Calculated properties

| Formula | Space group | System | Theory | Remark | Result | expt. |
|---|---|---|---|---|---|---|
| Ni2HfSnO6 | R3 | - | PET-OMat-S (machine-learned potential) | - | arithmetic mean of the Voigt and Reuss shear moduli 73.09 GPa; VRH-averaged elastic modulus E 190.3 GPa; C11 284.0 GPa; C12 140.4 GPa; C13 99.33 GPa; C33 218.6 GPa | - |
| HfNbO4 | Pc | - | SevenNet-l3i5 (machine-learned potential) | - | arithmetic mean of the Voigt and Reuss shear moduli 64.73 GPa; VRH-averaged elastic modulus E 173.6 GPa; Hill-averaged Poisson ratio 0.341; v$_{L}$ (polycrystal) 5.787 km/s; polycrystalline shear wave velocity 2.841 km/s; elastic Debye temperature θ$_{D}$ 419.9 K | - |
| Mg$_{4}$Sb$_{4}$SrYb | P2/m | - | PET-OMat-S (machine-learned potential) | - | arithmetic mean of the Voigt and Reuss shear moduli 19.94 GPa; VRH-averaged elastic modulus E 51.65 GPa; Hill-averaged Poisson ratio 0.295; v$_{L}$ (polycrystal) 3.750 km/s; polycrystalline shear wave velocity 2.021 km/s; elastic Debye temperature θ$_{D}$ 219.3 K | - |
| Cu | - | - | GFN1-xTB (tight binding) | - | arithmetic mean of the Voigt and Reuss shear moduli 19.02 GPa; VRH-averaged elastic modulus E 52.45 GPa; C11 87.64 GPa; C12 64.15 GPa; C44 26.28 GPa; Hill-averaged Poisson ratio 0.379 | shear modulus 45 GPa (approximate), Young's modulus 125 GPa (annealed), C11 168 GPa (single crystal, 300 K), C12 122.5 GPa (fcc), C44 75.4 GPa (fcc), Poisson's ratio 0.33 (fcc, approximate) |
| CMoTi | P3m1 | - | PET-OMat-S (machine-learned potential) | - | arithmetic mean of the Voigt and Reuss shear moduli 87.65 GPa; VRH-averaged elastic modulus E 230.8 GPa; C11 396.4 GPa; C12 121.5 GPa; C13 121.9 GPa; C33 368.2 GPa | - |
| ordered In$_{0.5}$Al$_{0.5}$Bi | Pmmm | - | PET-MAD-S 1.6 (machine-learned potential) | - | arithmetic mean of the Voigt and Reuss shear moduli 21.10 GPa; VRH-averaged elastic modulus E 55.57 GPa; Hill-averaged Poisson ratio 0.317; v$_{L}$ (polycrystal) 3.070 km/s; polycrystalline shear wave velocity 1.591 km/s; elastic Debye temperature θ$_{D}$ 174.9 K | - |
| InGaAlAs3 | P3m1 | - | GFN1-xTB (tight binding) | - | arithmetic mean of the Voigt and Reuss shear moduli 17.51 GPa; VRH-averaged elastic modulus E 47.90 GPa; C11 92.34 GPa; C12 45.93 GPa; C13 42.66 GPa; C33 96.85 GPa | - |
| trigonal Te | P3$_{2}$21 | - | PBE+D3(BJ) | - | arithmetic mean of the Voigt and Reuss shear moduli 23.79 GPa; VRH-averaged elastic modulus E 58.57 GPa; relative energy vs. the P3121 polymorph 0.00 meV per atom; Hill-averaged Poisson ratio 0.231 | shear modulus 16 GPa (trigonal), Young's modulus 41 GPa, Poisson's ratio 0.33 (hexagonal) |
| K2PbCuBr6 | Fm-3m | - | PET-OMat-S (machine-learned potential) | - | arithmetic mean of the Voigt and Reuss shear moduli 5.65 GPa; VRH-averaged elastic modulus E 15.76 GPa; C11 34.54 GPa; C12 20.37 GPa; C44 4.85 GPa; Hill-averaged Poisson ratio 0.395 | - |
| SSeSn$_{3}$Te | P3m1 | - | DFT (r2SCAN) | - | arithmetic mean of the Voigt and Reuss shear moduli 18.21 GPa; VRH-averaged elastic modulus E 46.27 GPa; C11 81.42 GPa; C12 24.29 GPa; C13 23.53 GPa | - |
| hcp Ag | - | - | PET-OMat-S (machine-learned potential) | - | arithmetic mean of the Voigt and Reuss shear moduli 24.65 GPa; VRH-averaged elastic modulus E 67.56 GPa; energy relative to the face-centred cubic (fcc) structure -0.38 meV per atom; Hill-averaged Poisson ratio 0.371; v$_{L}$ (polycrystal) 3.456 km/s; polycrystalline shear wave velocity 1.567 km/s | Ag (Fm-3m): shear modulus 30.3 GPa (293 K, isotropic aggregate), longitudinal speed of sound 3.6 km/s (approximate); Ag (fcc, Fm-3m): Young's modulus 79 GPa, Poisson's ratio 0.37 (298 K), transverse speed of sound 1690 m/s, or 1.69 km/s |
| CuAu-ordered CuInS$_{2}$ | - | - | PET-OMAD-S (machine-learned potential) | - | arithmetic mean of the Voigt and Reuss shear moduli 23.55 GPa; VRH-averaged elastic modulus E 63.80 GPa; C11 118.3 GPa; C12 39.97 GPa; C13 62.77 GPa; C33 89.80 GPa | - |
| Cu$_{2}$InO$_{4}$Sc | P$\bar{3}$m1 | fixed Cu$_{2}$InAlO$_{4}$ cell | r2SCAN+D3(BJ) | - | arithmetic mean of the Voigt and Reuss shear moduli 31.18 GPa; VRH-averaged elastic modulus E 89.38 GPa; C11 284.5 GPa; C12 142.8 GPa; C13 178.3 GPa | - |
| A-type Lu$_{2}$O$_{3}$ | P$\bar{3}$m1 | - | PET-OMat-S+D3(BJ) (machine-learned potential) | - | arithmetic mean of the Voigt and Reuss shear moduli 53.45 GPa; VRH-averaged elastic modulus E 144.6 GPa; C11 284.9 GPa; C12 162.6 GPa; C13 112.5 GPa; C33 188.2 GPa | Lu2O3 (Ia-3): Young's modulus 204 GPa (powder, sonic resonance); Lu2O3 (Mn2O3 type, Ia-3): shear modulus 69.31 GPa (polycrystal, 293 K, 96% dense, resonance) |
| NbO$_{8}$TaV$_{2}$ | Imm2 | - | PET-OMat-S (machine-learned potential) | - | arithmetic mean of the Voigt and Reuss shear moduli 82.25 GPa; VRH-averaged elastic modulus E 217.1 GPa; Hill-averaged Poisson ratio 0.320; v$_{L}$ (polycrystal) 7.188 km/s; polycrystalline shear wave velocity 3.698 km/s; elastic Debye temperature θ$_{D}$ 544.8 K | - |
| Ge$_{11}$Si | P3m1 | - | PET-MAD-S 1.6 (machine-learned potential) | - | arithmetic mean of the Voigt and Reuss shear moduli 40.48 GPa; VRH-averaged elastic modulus E 100.0 GPa; C11 121.4 GPa; C12 41.01 GPa; C13 24.07 GPa; C33 146.8 GPa | - |
| InGaPAs | R3m | on the lattice of InGaPSb | PET-OMat-S (machine-learned potential) | - | arithmetic mean of the Voigt and Reuss shear moduli 30.65 GPa; VRH-averaged elastic modulus E 69.71 GPa; C11 75.66 GPa; C12 13.01 GPa; C13 6.44 GPa; C33 85.17 GPa | - |
| 2H-SiC | P63mc | - | GFN1-xTB (tight binding) | - | arithmetic mean of the Voigt and Reuss shear moduli 132.9 GPa; VRH-averaged elastic modulus E 327.2 GPa; C11 396.5 GPa; C12 121.8 GPa; C13 80.00 GPa; C33 469.3 GPa | SiC (phase not stated): shear modulus 170 GPa (ceramic, sintered plate, average of nine points, ultrasonic pulse-echo); SiC (α (6H), P63mc): Young's modulus 450 GPa |
| CoIrNi2Si4 | Pm | - | GFN1-xTB (tight binding) | doubtful: it relaxed to a cell whose proportions differ from the given one's by over 8% | arithmetic mean of the Voigt and Reuss shear moduli 51.43 GPa; VRH-averaged elastic modulus E 135.6 GPa; Hill-averaged Poisson ratio 0.318; v$_{L}$ (polycrystal) 5.159 km/s; polycrystalline shear wave velocity 2.663 km/s; elastic Debye temperature θ$_{D}$ 370.4 K | - |
| CN$_{2}$Zr$_{3}$ | C2/m | 44% unlike-species pairs, C2/m ordering | PET-OMAD-S (machine-learned potential) | - | arithmetic mean of the Voigt and Reuss shear moduli 144.3 GPa; VRH-averaged elastic modulus E 358.5 GPa; Hill-averaged Poisson ratio 0.242; v$_{L}$ (polycrystal) 7.691 km/s; polycrystalline shear wave velocity 4.484 km/s; elastic Debye temperature θ$_{D}$ 645.0 K | - |
| CdTe | - | - | PBE+D3(BJ) | - | arithmetic mean of the Voigt and Reuss shear moduli 12.40 GPa; VRH-averaged elastic modulus E 33.67 GPa; C11 49.42 GPa; C12 34.68 GPa; C44 17.56 GPa | shear modulus 14.2 GPa, Young's modulus 37 GPa (zincblende), C11 55.7 GPa (zincblende, 77 K), C12 36.5 GPa (zinc blende), C44 20.18 GPa (zinc blende, 298 K) |
| 2H-AsGa | - | - | GFN1-xTB (tight binding) | - | arithmetic mean of the Voigt and Reuss shear moduli 28.91 GPa; VRH-averaged elastic modulus E 73.67 GPa; C11 96.62 GPa; C12 36.65 GPa; C13 26.48 GPa; C33 117.3 GPa | AsGa (F-43m): shear modulus 47 GPa (polycrystal, 298 K); AsGa (zincblende, F-43m): Young's modulus 120 GPa |
| In4TeSeS2 | P3m1 | - | rVV10 | doubtful | arithmetic mean of the Voigt and Reuss shear moduli 13.62 GPa; VRH-averaged elastic modulus E 35.34 GPa; C11 59.35 GPa; C12 21.47 GPa; C13 17.65 GPa; C33 37.52 GPa | - |
| Ag7Mg | P-6m2 | - | PET-OMat-S (machine-learned potential) | - | arithmetic mean of the Voigt and Reuss shear moduli 24.91 GPa; VRH-averaged elastic modulus E 68.00 GPa; C11 116.5 GPa; C12 70.57 GPa; C13 60.94 GPa; C33 138.2 GPa | - |
| Ge$_{4}$NiPdPt$_{2}$ | Pm | - | PET-OMat-S (machine-learned potential) | - | arithmetic mean of the Voigt and Reuss shear moduli 45.30 GPa; VRH-averaged elastic modulus E 121.8 GPa; Hill-averaged Poisson ratio 0.344; v$_{L}$ (polycrystal) 4.181 km/s; polycrystalline shear wave velocity 2.037 km/s; elastic Debye temperature θ$_{D}$ 269.9 K | - |
| AlFe$_{2}$V | Fm$\bar{3}$m | - | DFT (PBE) | - | arithmetic mean of the Voigt and Reuss shear moduli 138.2 GPa; VRH-averaged elastic modulus E 342.6 GPa; C11 408.8 GPa; C12 124.5 GPa; C44 135.6 GPa; Hill-averaged Poisson ratio 0.240 | - |
| ordered CdS$_{0.5}$Se$_{0.5}$ | R$\bar{3}$m | - | PET-MAD-S 1.6 (machine-learned potential) | - | arithmetic mean of the Voigt and Reuss shear moduli 32.77 GPa; VRH-averaged elastic modulus E 85.48 GPa; C11 115.4 GPa; C12 51.26 GPa; C13 51.58 GPa; C33 115.5 GPa | - |
| CoHfNiSi$_{2}$ | C2 | - | SevenNet-0 (machine-learned potential) | - | arithmetic mean of the Voigt and Reuss shear moduli 45.34 GPa; VRH-averaged elastic modulus E 125.2 GPa; highest phonon frequency at q = 0 for the cell used in the calculation 494.3 cm⁻¹; energy relative to the I$\bar{4}$m2 ordering -4.007 meV per atom | - |
| Cd2SnGeO6 | R3 | - | SevenNet-l3i5 (machine-learned potential) | - | arithmetic mean of the Voigt and Reuss shear moduli 41.78 GPa; VRH-averaged elastic modulus E 113.5 GPa; C11 244.3 GPa; C12 126.0 GPa; C13 81.04 GPa; C33 174.0 GPa | - |
| In2GaN2As | Imm2 | - | MACE-MPA-0 (machine-learned potential) | - | arithmetic mean of the Voigt and Reuss shear moduli 33.30 GPa; VRH-averaged elastic modulus E 89.02 GPa; Hill-averaged Poisson ratio 0.337; empirically estimated Vickers hardness 5.028 GPa; v$_{L}$ (polycrystal) 4.676 km/s; polycrystalline shear wave velocity 2.320 km/s | - |
| InAlP2 | P-4m2 | - | DFT (r2SCAN) | - | arithmetic mean of the Voigt and Reuss shear moduli 41.73 GPa; VRH-averaged elastic modulus E 106.5 GPa; C11 144.5 GPa; C12 33.70 GPa; C13 60.27 GPa | - |
| AuMn$_{3}$Zn$_{4}$ | Cmmm | - | SevenNet-l3i5 (machine-learned potential) | - | arithmetic mean of the Voigt and Reuss shear moduli 27.02 GPa; VRH-averaged elastic modulus E 73.85 GPa; Hill-averaged Poisson ratio 0.366; v$_{L}$ (polycrystal) 3.798 km/s; polycrystalline shear wave velocity 1.744 km/s; elastic Debye temperature θ$_{D}$ 239.6 K | - |